When MoAl5 (space group P6322) (uniaxial strain ε = -1% along [0001]) is calculated with r²SCAN, the mean transverse strain is 0.191 %. In the lab, ZnS (P63mc) shows a volume of 19.81 Å³/atom (4-layer polytype, diffraction). We ran revPBE+D3(BJ) on 4H-zinc sulfide and found that its volume is 19 Å³/atom.